{"formula": "willemite-II silicon nitride", "case": "+3% biaxial strain parallel to (001)", "xc": "PBE", "volumetric mass density [g/cc]": 3.314, "mean distance to the closest neighbouring atom [angstrom]": 1.770, "shortest N–neighbor distance in the first coordination shell [angstrom]": 1.770, "longest N–X distance (X = first-shell neighbor) [angstrom]": 1.781, "lattice strain Δd/d0 of the (001) planes [%]": -2.955, "lab value": "unstrained Si3N4 (phase not stated): density 3.17 g/cm³ (ceramic, hot isostatically pressed, not stated)"}
{"formula": "RuCo2NiSi8", "sg": "Pmmm, orthorhombic", "xc": "PBEsol", "lattice parameter a [angstrom]": 3.757, "b-axis lattice constant [angstrom]": 5.533, "unit cell dimension c [angstrom]": 7.591, "volumetric mass density [g/cc]": 5.286, "mean distance to the closest neighbouring atom [angstrom]": 2.315}
{"formula": "Sc4N3F3", "sg": "C2, monoclinic", "xc": "PBEsol", "computed VBM–CBM gap [eV]": 1.85}
{"formula": "TaNbC2", "sg": "Cm", "case": "+0.5% uniaxial strain along [001]", "xc": "PET-OMat-S (machine-learned potential)", "strain energy per atom [meV atom⁻¹]": 0.366, "uniaxial stress (tension positive) [GPa]": 1.982}
{"formula": "Zn3Al2Ge3N8", "sg": "Cmm2, orthorhombic", "case": "+1.5% biaxial strain parallel to (001)", "xc": "PBEsol", "lattice parameter a [angstrom]": 6.463, "b-axis lattice constant [angstrom]": 6.466, "unit cell dimension c [angstrom]": 8.726, "volumetric mass density [g/cc]": 5.283, "mean distance to the closest neighbouring atom [angstrom]": 1.866, "shortest Al–neighbor distance in the first coordination shell [angstrom]": 1.801}
{"formula": "half-Heusler LuNiSb", "sg": "F-43m, cubic", "xc": "r2SCAN", "cell volume per atom [Å³/atom]": 20.1, "lab value": "volume 20.04 Å³/atom (diffraction)"}
{"formula": "Ba3Zr2O7", "sg": "I4/mmm", "xc": "PBE", "formation energy [eV/atom]": -3.17}
{"formula": "Pt3Sb", "sg": "I4/mmm, tetragonal", "case": "shear strain of +0.75% between the [100] and [001] directions", "xc": "PBEsol", "remark": "doubtful", "N(E) within ~0.2 eV of EF [states/eV per atom]": 0.179}